| Crystal | Space group | Case | lab value | Functional | Remark | Result |
|---|---|---|---|---|---|---|
| ordered Ge0.25Si0.75O2 | P3 | - | - | HSE06@PBE | - | calculated band-gap energy 6.72 eV |
| Ti3Mo5 | C2/m | - | - | EAM (force field) | - | G_VRH 85.99 GPa; isotropic Young's modulus in the Voigt–Reuss–Hill (VRH) scheme 223.6 GPa |
| In2PAs | F-43m | - | - | GFN1-xTB (tight binding) | - | V/N 27.2 Å3/atom |
| LaAgOS | P4/nmm | - | - | HSE06 | - | calculated band-gap energy 2.17 eV |
| Li2Fe2TeO6 | C2/m | - | - | PBE+U | - | lattice parameter a 5.366 Å; lattice parameter b 9.379 Å; unit-cell edge length c 5.258 Å; β (conventional cell) 106.5 degrees |
| zirconium aluminum carbide Zr4Al3C6 | P63/mmc | +1.5% [0001] uniaxial strain | - | r2SCAN | - | N(E) within ~0.4 eV of EF 0.088 states/eV per atom; strain energy per atom 3.028 meV/atom; uniaxial normal stress (compression negative) 5.272 GPa |
| wurtzite GaN | P63mc | at 8 GPa | GaN (P63mc) at ambient pressure: band gap = 3.4 eV (bulk) | GW (G0W0 from PBEsol) | - | calculated band-gap energy 3.43 eV |
| Pd3NiGe2Si2 | Pm | - | - | PBEsol | - | N(E) within ~0.2 eV of EF 0.267 states/eV per atom |
| ordered Ta0.5Nb0.5O2 | Cmmm | - | - | PET-OMat-S (machine-learned potential) | - | lowest ω_opt(Γ) (< 0 if imaginary) 95.26 cm⁻¹ |
| cesium lithium telluride Cs2LiTe3 | Cmcm | - | - | PBEsol | - | formation energy per atom -0.76 eV/atom |
| TiGeO4 | F-43m | at p = 1.5 GPa | - | MACE-MPA-0+D3(BJ) (machine-learned potential) | - | lowest ω_opt(Γ) (< 0 if imaginary) -109.3 cm⁻¹ |
| strontium zirconium tin oxide Sr2ZrSnO6 | Fm-3m | - | - | PBEsol | - | V/N 13.7 Å3/atom |
| LaRu3GeSi | P-6c2 | - | - | SevenNet-l3i5 (machine-learned potential) | doubtful | V/N 17.5 Å3/atom |
| sodium oxide Na2O | Pn-3m | - | - | optB88-vdW | - | elastic stiffness constant C11 25.77 GPa; elastic stiffness constant C12 32.89 GPa; elastic stiffness constant C44 13.46 GPa |
| B2 YZn | Pm-3m | (111) plane strained biaxially by +2% | - | r2SCAN | without LO-TO splitting | ω_max(Γ) 152 cm⁻¹ |
| Sr4As2O | I4/mmm | +3% [110] uniaxial strain | - | PBEsol | doubtful | relative permittivity εr (electronic contribution, averaged over directions) 8.650 |
| scandium silicide ScSi3 | Pm-3m | using the ScGa3 cell parameters | - | LDA | - | G_VRH 35.89 GPa; isotropic Young's modulus in the Voigt–Reuss–Hill (VRH) scheme 92.42 GPa; elastic stiffness constant C11 105.7 GPa; elastic stiffness constant C12 55.79 GPa; elastic stiffness constant C44 45.79 GPa; Voigt-Reuss-Hill Poisson ratio ν_VRH 0.287 |
| CeNi4Al | Cmmm | - | - | PBE | doubtful | N(E) within ~0.2 eV of EF 1.082 states/eV per atom |
| GeBi2STe3 | - | two-dimensional crystal | - | PBEsol | doubtful | CBM depth below vacuum 4.46 eV |
| intermetallic Ti2W3 | Fmmm | (010) plane strained biaxially by -0.75% | - | PBE+D3(BJ) | - | N(E) within ~0.2 eV of EF 1.091 states/eV per atom; strain energy per atom 1.946 meV/atom; average of the two in-plane principal stresses (tension taken as positive) -2.777 GPa |
| wurtzite Si0.5Ge0.5 | P63mc | - | - | LDA | - | ΘD (elastic) 469.5 K |
| rutile TiO2 | P42/mnm | (001) plane strained biaxially by +0.75% | unstrained TiO2 (P42/mnm): volume = 10.41 Å³/atom (diffraction) | PBE | - | V/N 10.8 Å3/atom |
| Cs3Cd2CoF9 | Amm2 | - | - | r2SCAN | - | total magnetic moment per atom 0.20 μB/atom |
| intermetallic Ni2In3 | P-3m1 | (0001) plane strained biaxially by +2% | - | PET-OMat-S (machine-learned potential) | - | strain energy per atom 7.728 meV/atom; average of the two in-plane principal stresses (tension taken as positive) 3.294 GPa |
| anatase HfO2 | I41/amd | - | HfO2 (monoclinic, P21/c): formation enthalpy = -1144.7 kJ/mol (298 K) | r2SCAN | - | formation energy per atom -3.90 eV/atom |
| magnesium zinc oxide MgZn2O3 | Cm | biaxially strained by +1.6% in the (001) plane, cell otherwise fixed | - | LDA | - | average of the two in-plane principal stresses (tension taken as positive) 5.195 GPa |
| ceria (CeO2) | Fm-3m | +1% [110] uniaxial strain | - | PET-OMat-S (machine-learned potential) | - | strain energy per atom 0.638 meV/atom; uniaxial normal stress (compression negative) 1.493 GPa |
| Mg3Na2P2S | P4/mmm | - | - | PBEsol | - | N(E) within ~0.2 eV of EF 0.193 states/eV per atom |
| cadmium indium oxide Cd2In2O5 | P63/mmc | - | - | PBE | - | G_VRH 26.13 GPa; isotropic Young's modulus in the Voigt–Reuss–Hill (VRH) scheme 72.95 GPa; elastic stiffness constant C11 157.6 GPa; elastic stiffness constant C12 117.3 GPa; elastic stiffness constant C13 79.94 GPa; elastic stiffness constant C33 179.4 GPa |
| α-quartz SiO2 | P3221 | (0001) plane strained biaxially by +1% | unstrained SiO2 (P3221): highest zone-centre phonon = 1157 cm⁻¹ (1.5 K, infrared reflectivity fit) | PBE | without LO-TO splitting | ω_max(Γ) 1140 cm⁻¹ |
| intermetallic Th3Pb2 | P4/mbm | - | - | PBEsol | - | formation energy per atom -0.31 eV/atom |
| ordered AlSe0.5S0.5 | R3m | - | - | PBE+D3(BJ) | - | effective mass of electrons 0.47 mₑ |